Simulation summary

We ran PET-OMAD-S (machine-learned potential) on Pb6S3SeTe2 (C2/m) (-0.8% uniaxial strain along [100]) and found that its average volume per atom is 29 Å³/atom. When SiS2 (P3121) is calculated with PET-OMat-S+D3(BJ) (machine-learned potential), the average volume per atom is 21 Å³/atom. In the lab, SiS2 (I-42d) shows a volume of 21.34 Å³/atom (diffraction). We ran GGA-PBE on In4PN3 (P-43m) and found that its average volume per atom is 19 Å³/atom. When CeOCl (P4/nmm) is calculated with GGA-PBE, the average volume per atom is 19 Å³/atom. Experimentally, it has a volume of 19.08 Å³/atom (diffraction).